Simulation summary

Compound	Space group	Case	Method	Result	measured
TaAlO4	Pbcn, no. 60	-1% biaxial strain parallel to (010)	DFT (PBEsol)	volume 9.9 Å³/atom	unstrained TaAlO4 (Pbcn): volume 10.06 Å³/atom (diffraction)
Zn2SnGeO6	R3	-	DFT (PBEsol)	hole mass (harmonic mean over directions) 2.706 m_e	-
Ru3Mn3Ge2	Amm2, no. 38	-	vdW-DF-cx	density of states within about 0.2 eV of the Fermi level 0.950 states/eV per atom; spin polarisation near the Fermi level -8.42 %; largest spin moment on one atom 2.552 μB	-
MnTiSi2	Pmn21, no. 31	-	DFT (PBEsol)	computed band gap 0.00 eV	-